Calculated properties

## hexagonal K3Bi in P6_3cm, no. 185
r2SCAN+rVV10 results
mn* parallel to the (001) plane: 0.13 m₀
me*[001]: 0.10 m₀

## BaAsS2 in C2, no. 5
r2SCAN+rVV10 results
electron m* at 2° relative to the a axis: 0.31 m₀
conduction-band effective mass along b: 0.38 m₀
electron effective mass at 2° from c*: 1.3 m₀

## Sn4TeS3 in Pmn2_1, no. 31
r2SCAN+rVV10 results
me*[001]: 0.32 m₀
conduction-band effective mass along b: 0.33 m₀
a-axis electron effective mass: 0.71 m₀

## La2OCl3 in C2/m
r2SCAN+rVV10 results
electron effective mass along an axis tilted 12 degrees from [101]: 4.9 m₀
electron effective mass along an axis tilted 13 degrees from [10−1]: 6.0 m₀
conduction-band effective mass along b: 6.1 m₀

## HfAs8O18 in C2/c, no. 15
DFT (r2SCAN) results
conduction-band effective mass along b: 0.88 m₀
me*[001]: 2.7 m₀
effective mass of electrons normal to the (100) plane: 48 m₀

## C12H16N2O5S in P-1, no. 2
r2SCAN+rVV10 results
electron effective mass along [10−1]: 2.9 m₀
electron effective mass along an axis tilted 17 degrees from [101]: 3.6 m₀

## defect chalcopyrite CdGa2Se4 in I-4, no. 82
r2SCAN+rVV10 results
mn* parallel to the (001) plane: 0.16 m₀
me*[001]: 0.23 m₀
observed: electron mass 0.14 m_e (single crystal, 13 K, analysis of measured exciton spectra)

## Na2Mg2(C2O4)3·2H2O in P2_1/c, no. 14
r2SCAN+rVV10 results
electron effective mass along an axis tilted 13 degrees from [10−1]: 6.2 m₀
electron effective mass along an axis tilted 4 degrees from [101]: 14 m₀
conduction-band effective mass along b: 30 m₀

## NiSbAsO6 in P-31c, no. 163
r2SCAN+U results
mn* parallel to the (001) plane: 0.29 m₀
me*[001]: 0.38 m₀

## Cs2BiWO4(PO4) in Ibca
DFT (r2SCAN) results
a-axis electron effective mass: 1.3 m₀
conduction-band effective mass along b: 1.9 m₀
me*[001]: 14 m₀

## Cs5AuBi2 in R-3m, no. 166
r2SCAN+rVV10 results
mn* parallel to the (001) plane: 0.22 m₀
me*[001]: 0.20 m₀

## MgCdS2 in C2/m, no. 12
DFT (r2SCAN) results
electron effective mass at 2° from c*: 0.24 m₀
conduction-band effective mass along b: 0.32 m₀
electron m* at 2° relative to the a axis: 0.46 m₀